In experiments on AlCuCl4 (Pna21), the volume is 25.06 Å³/atom (293 K, diffraction). Within r2SCAN, tetragonal AlCuCl₄ (I4̄) is found to have a cell volume per atom of 24.9 A^3/atom.